compound  symmetry  functional  remark  result  observed
rhombohedral SrMnF6  R-3m, no. 166  GW (G0W0 from r2SCAN)  -  calculated direct band gap 6.48 eV; calculated E_gap with SO coupling 6.45 eV; absolute energy difference between the majority- and minority-spin VBMs 0.72 eV; magnitude of the conduction-band-edge exchange splitting 0.05 eV; quasiparticle weight at the valence band maximum 0.74; Z_CBM 0.76  -
trigonal ordered BiSeI0.5Cl0.5  P3m1, no. 156  DFT-HSE06  -  calculated direct band gap 1.68 eV; calculated E_gap with SO coupling 0.79 eV; calculated smallest same-k valence-to-conduction gap with SOC 0.84 eV  -
orthorhombic RbKPtP2  Cmcm, no. 63  DFT-HSE06  -  calculated direct band gap 1.26 eV; calculated E_gap with SO coupling 1.18 eV; calculated smallest same-k valence-to-conduction gap with SOC 1.20 eV  -
orthorhombic SiCl3F  Pnma, no. 62  DFT-HSE06  -  calculated direct band gap 7.36 eV; calculated E_gap with SO coupling 7.32 eV  -
NaAsI3  C2/m  r2SCAN+rVV10  -  calculated direct band gap 1.84 eV; calculated E_gap with SO coupling 1.76 eV  -
monoclinic Dy2O3  -  GW (G0W0 from r2SCAN)  4f levels left out  calculated direct band gap 6.44 eV; quasiparticle weight at the valence band maximum 0.78; Z_CBM 0.84  Dy2O3 (Ia-3): band gap = 4.9 eV (optical edge)
orthorhombic CaGaB3O7  Cmme, no. 67  DFT-HSE06  -  calculated direct band gap 6.95 eV; calculated E_gap with SO coupling 6.75 eV  -
monoclinic BaSn2O3  C2/c, no. 15  DFT-HSE06  -  calculated direct band gap 2.19 eV; calculated E_gap with SO coupling 1.72 eV; calculated smallest same-k valence-to-conduction gap with SOC 2.19 eV  -